DFT results

At the hybrid DFT (HSE06) level, AlInO2 (I4mm) (-1% uniaxial strain along [110]) shows a computed VBM–CBM gap of 3.44 eV. At the MACE-MPA-0 (machine-learned potential) level, Li3Mg2BiO6 (lithium magnesium bismuth oxide) (C2/m, No. 12) shows a GH of 51.12 GPa, a Young's modulus E in the Hill approximation of 129.9 GPa, a Poisson's ratio (Voigt–Reuss–Hill average) of 0.271, a speed of sound (longitudinal, polycrystalline) of 5.742 km/s, a polycrystalline transverse sound velocity of 3.220 km/s and an elastic Debye temperature θD of 487.1 K. At the r²SCAN+rVV10 level, Sn3Ge3Se2Te4 (Cm) (at 1.5 GPa) shows a volume per atom of 27.1 Å^3/atom. At the HSE06+D3 level, H (I4/mmm, No. 139) shows a computed smallest valence-to-conduction band gap at the same k-point of 11.17 eV. Experiment gives H2 (P63/mmc) a band gap of 14.5 eV (vacuum-ultraviolet absorption).